Computed values

chalcopyrite AgInS2 (I-42d); hybrid DFT (HSE06); density: 4.797 g/cm³; mean distance to the nearest neighbour: 2.502 Å; lattice constant a: 5.915 Å; lattice constant c: 11.35 Å; mean distance from Ag to its 4 nearest neighbours: 2.581 Å [measured: density = 5 g/cm³ (chalcopyrite, low-temperature form), a = 5.828, c = 11.19 Å (chalcopyrite, 298 K, low-temperature form)]
PtPd3Si8 (Pm-3m); DFT (r2SCAN); density: 6.389 g/cm³; mean distance to the nearest neighbour: 2.497 Å; lattice constant a: 5.770 Å; mean distance from the Pt site to its 8 nearest neighbours: 2.507 Å
Au3Nb (Pmmn); DFT-PBEsol; density: 16.74 g/cm³; mean distance to the nearest neighbour: 2.790 Å; lattice constant a: 4.691 Å; lattice constant b: 6.036 Å; lattice constant c: 4.792 Å; mean distance from the Nb site to its 12 nearest neighbours: 2.881 Å
AlCo3Ta2 (Cmmm); DFT (r2SCAN); density: 11.95 g/cm³; mean distance to the nearest neighbour: 2.481 Å; lattice constant a: 4.232 Å; lattice constant b: 13.20 Å; lattice constant c: 2.814 Å; mean distance from the Ta site to its 8 nearest neighbours: 2.635 Å
SO2 (Ima2); DFT-PBEsol; density: 1.484 g/cm³; mean distance to the nearest neighbour: 1.451 Å; lattice constant a: 8.184 Å; lattice constant b: 14.96 Å; lattice constant c: 4.682 Å; mean distance from the S site to its first shell of neighbours: 2.191 Å [measured: SO2 (phase not stated): density = 1.928 g/cm³ (82 K)]
tantalum hemicarbide (Pnnm); DFT (r2SCAN); density: 15.03 g/cm³; mean distance to the nearest neighbour: 2.162 Å; lattice constant a: 4.903 Å; lattice constant b: 5.511 Å; lattice constant c: 3.059 Å; mean distance from the Ta site to its 3 nearest neighbours: 2.188 Å [measured: Ta2C (hexagonal): density = 15 g/cm³ (theoretical (fully dense))]
AlLi2Ca3 (P4/mmm); DFT (r2SCAN); density: 1.511 g/cm³; mean distance to the nearest neighbour: 3.341 Å; lattice constant a: 3.826 Å; lattice constant c: 12.09 Å; mean distance from the Li site to its 14 nearest neighbours: 3.644 Å
NiBaAs2 (Cmcm); DFT (r2SCAN); density: 6.637 g/cm³; mean distance to the nearest neighbour: 2.650 Å; lattice constant a: 4.647 Å; lattice constant b: 16.74 Å; lattice constant c: 4.449 Å; mean distance from the Ni site to its 5 nearest neighbours: 2.470 Å
Ru5Ge (P-3m1); DFT (r2SCAN); density: 11.53 g/cm³; mean distance to the nearest neighbour: 2.546 Å; lattice constant a: 4.257 Å; lattice constant c: 5.303 Å; mean distance from the Ru site to its first shell of neighbours: 2.720 Å
scandium aluminate (R-3); DFT (r2SCAN); density: 3.970 g/cm³; mean distance to the nearest neighbour: 1.918 Å; lattice constant a: 5.031 Å; lattice constant c: 13.73 Å; mean distance from the Sc site to its 6 nearest neighbours: 2.123 Å [measured: ScAlO3 (perovskite, Pnma): density = 4.28 g/cm³]
LaMnSi3 (I4mm); DFT (r2SCAN); density: 5.277 g/cm³; mean distance to the nearest neighbour: 2.435 Å; lattice constant a: 4.214 Å; lattice constant c: 9.858 Å; mean distance from the Mn site to its 5 nearest neighbours: 2.298 Å
A15 AuV3, -1.2% biaxial strain parallel to (001); DFT (r2SCAN); density: 10.42 g/cm³; mean distance to the nearest neighbour: 2.461 Å; shortest distance from V to its first shell of neighbours: 2.363 Å; longest distance from V to its first shell of neighbours: 2.978 Å; strain normal to the (001) plane: 0.746 %
AlTiCo2 (P4/mmm); DFT (r2SCAN); density: 6.514 g/cm³; mean distance to the nearest neighbour: 2.517 Å; lattice constant a: 4.102 Å; lattice constant c: 2.920 Å; mean distance from the Ti site to its 8 nearest neighbours: 2.517 Å
Ga2InAuBa (Imm2); DFT (r2SCAN); density: 8.032 g/cm³; mean distance to the nearest neighbour: 2.845 Å; lattice constant a: 4.589 Å; lattice constant b: 4.637 Å; lattice constant c: 11.44 Å; mean distance from the Au site to its 5 nearest neighbours: 2.724 Å
Zr2HfGeO8 (C2/m); DFT (r2SCAN); density: 6.554 g/cm³; mean distance to the nearest neighbour: 1.979 Å; lattice constant a: 9.434 Å; lattice constant b: 6.328 Å; lattice constant c: 4.766 Å; β of the conventional cell: 90.38 °
Mn4Al4Si3Ge (I4mm); DFT (r2SCAN); density: 4.736 g/cm³; mean distance to the nearest neighbour: 2.467 Å; lattice constant a: 5.373 Å; lattice constant c: 11.77 Å; mean distance from Ge to its 9 nearest neighbours: 2.593 Å; mean distance from Si to its 9 nearest neighbours: 2.569 Å
La3PS2 (Immm); DFT-PBEsol; density: 5.616 g/cm³; mean distance to the nearest neighbour: 2.924 Å; lattice constant a: 4.153 Å; lattice constant b: 5.861 Å; lattice constant c: 12.44 Å; mean distance from the La site to its 6 nearest neighbours: 2.933 Å
Ca2ZnTe3 (P6322); DFT (r2SCAN); density: 4.871 g/cm³; mean distance to the nearest neighbour: 3.094 Å; lattice constant a: 7.547 Å; lattice constant c: 7.304 Å; mean distance from Ca to its 6 nearest neighbours: 3.124 Å; mean distance from Zn to its 6 nearest neighbours: 3.079 Å
AgBa2 (R-3m); DFT (r2SCAN); density: 4.054 g/cm³; mean distance to the nearest neighbour: 3.353 Å; lattice constant a: 4.858 Å; mean distance from the Ag site to its 6 nearest neighbours: 3.353 Å
ordered AlP0.25As0.25Sb0.5 (I-42m); DFT (r2SCAN); density: 3.745 g/cm³; mean distance to the nearest neighbour: 2.485 Å; lattice constant a: 5.870 Å; lattice constant c: 11.77 Å; mean distance from Al to its 4 nearest neighbours: 2.547 Å
RuIrTiGe (I-4m2); DFT (r2SCAN); density: 12.14 g/cm³; mean distance to the nearest neighbour: 2.654 Å; lattice constant a: 4.088 Å; lattice constant c: 6.774 Å; mean distance from the Ru site to its 12 nearest neighbours: 2.733 Å
ZnCu3Y2 (R-3m); DFT (r2SCAN); density: 6.929 g/cm³; mean distance to the nearest neighbour: 2.770 Å; lattice constant a: 5.313 Å; lattice constant c: 12.76 Å; mean distance from the Cu site to its 12 nearest neighbours: 2.867 Å
L12 TiAl3 (Pm-3m), +0.5% uniaxial strain along [110]; DFT (r2SCAN); density: 3.446 g/cm³; mean distance to the nearest neighbour: 2.795 Å; shortest distance from Ti to its first shell of neighbours: 2.795 Å; longest distance from Ti to its first shell of neighbours: 2.811 Å; mean transverse strain: -0.103 % [measured: unstrained TiAl3 (I4/mmm): density = 3.4 g/cm³]
niobium ditelluride (R3m); r²SCAN+D3(BJ); density: 7.168 g/cm³; mean distance to the nearest neighbour: 2.795 Å; lattice constant a: 3.684 Å; lattice constant c: 20.59 Å; mean distance from the Te site to its 3 nearest neighbours: 2.796 Å [measured: NbTe2 (monoclinic, distorted octahedral, C2/m): density = 7.37 g/cm³]
Mg2YSbO6 (R3); DFT (r2SCAN); density: 5.050 g/cm³; mean distance to the nearest neighbour: 2.027 Å; lattice constant a: 5.313 Å; lattice constant c: 14.34 Å; mean distance from the Mg site to its 3 nearest neighbours: 2.043 Å
CoPdO2 delafossite; DFT (r2SCAN); density: 7.979 g/cm³; mean distance to the nearest neighbour: 1.922 Å; lattice constant a: 2.830 Å [measured: a = 2.831, c = 17.746 Å (delafossite 3R, hexagonal setting, powder X-ray diffraction)]
ordered TaWSe3Te0.5S0.5 (Cm); r²SCAN+D3(BJ); density: 8.719 g/cm³; mean distance to the nearest neighbour: 2.522 Å; lattice constant a: 11.77 Å; lattice constant b: 6.776 Å; lattice constant c: 7.563 Å; β of the conventional cell: 120.6 °
chalcopyrite MgSiAs2 (I-42d); DFT (r2SCAN); density: 3.593 g/cm³; mean distance to the nearest neighbour: 2.424 Å; lattice constant a: 5.911 Å; lattice constant c: 10.70 Å; mean distance from As to its 2 nearest neighbours: 2.360 Å [measured: a = 5.908, c = 10.6 Å]
PdB (Cmcm); DFT (r2SCAN); density: 9.333 g/cm³; mean distance to the nearest neighbour: 2.010 Å; lattice constant a: 3.474 Å; lattice constant b: 7.673 Å; lattice constant c: 3.130 Å; mean distance from the Pd site to its 7 nearest neighbours: 2.405 Å
Ta3NbAsP3 (Cm); DFT (r2SCAN); density: 10.30 g/cm³; mean distance to the nearest neighbour: 2.539 Å; lattice constant a: 11.97 Å; lattice constant b: 3.347 Å; lattice constant c: 6.736 Å; β of the conventional cell: 106.4 °
BiCaBO4 (C2/m); DFT (r2SCAN); density: 5.686 g/cm³; mean distance to the nearest neighbour: 1.715 Å; lattice constant a: 10.58 Å; lattice constant b: 5.075 Å; lattice constant c: 7.558 Å; β of the conventional cell: 111.2 °
Gd3Sc3TeO12 (R3); DFT-PBEsol; density: 6.442 g/cm³; mean distance to the nearest neighbour: 2.040 Å; lattice constant a: 9.546 Å; lattice constant c: 9.075 Å; mean distance from Gd to its 7 nearest neighbours: 2.339 Å; mean distance from Sc to its 7 nearest neighbours: 2.234 Å